- PtTeSe4 in P-1: HSE06+D3(BJ) calculated band gap 0.00 eV
- La2CoRh3Pt6 in C2/m: HSE06 (remark: not the ground state) calculated band gap 0.00 eV
- FePt2 in P6_3/mmc: r²SCAN calculated band gap 0.00 eV
- CsHgBrICl in P2_1/m: r²SCAN calculated band gap 2.47 eV
- Ag5Sn in Cmmm, (100) face, 8.4 Å thin film: EV93 calculated band gap 0.00 eV
- Cs4Se2Te3S in P1: PBEsol calculated band gap 0.47 eV
- Zr3ZnIn2 in P4/mmm, (110) face, 4.4 Å thin film: HISS calculated band gap 0.00 eV
- MgHg2ZnTe4 in R3m, (11-20) face, 9.0 Å thin film: r²SCAN calculated band gap 1.49 eV
- AuIn in Cmcm, (001) surface, 10.7 Å film: r²SCAN calculated band gap 0.00 eV; vs experimental value: bulk AuIn (phase not stated): band gap 0 eV (a metal, no gap)
- Sc4CoCu3 in P4/mmm, (110) face, 8.9 Å thin film: HISS calculated band gap 0.00 eV
- Sr4Sb2N in I4/mmm, (100) surface, 10.0 Å film: HISS calculated band gap 0.00 eV
- SrSbS2I in P21/m: HISS calculated band gap 2.75 eV
- Ti5IrGa2 in I4/mmm, (100) face, 6.8 Å thin film: HSE06 calculated band gap 0.00 eV
- HfTiGe4 in Amm2: vdW-DF2 calculated band gap 0.00 eV
- Cu2SiS3 in Fdd2, (010) face, 16.5 Å thin film: HSE12s calculated band gap 2.15 eV; vs experimental value: bulk Cu2SiS3 (Cc): band gap 2.56 eV (powder)
- Au3Ga2Al in Pmmn, (001) face, 15.7 Å thin film: N12 calculated band gap 0.00 eV
- Sn3GeSi2 in Cm, (010) face, H-capped slab of thickness 4.2 Å: HSE06 calculated band gap 2.43 eV
- MgPbSe2 in R3m, (11-20) face, 12.0 Å thin film: mBEEF calculated band gap 1.93 eV
- MgZn3S2Te2 in Cm: r2SCAN0 calculated band gap 2.34 eV
- Y3Au2Ga in P4/mmm, (110) surface, 5.0 Å film: r²SCAN calculated band gap 0.00 eV
- InGa4NAs4 in Cm: r²SCAN calculated band gap 0.00 eV
- Tl2Pb2Se3 in C2/m, (110) face, 8.2 Å thin film: PBEsol calculated band gap 1.00 eV
- YCu4Zn2 in I4/mmm, (101) face, 3.9 Å thin film: HISS calculated band gap 0.00 eV
- Mg2PdAu6 in C2/m, (010) face, 5.9 Å thin film: r²SCAN calculated band gap 0.00 eV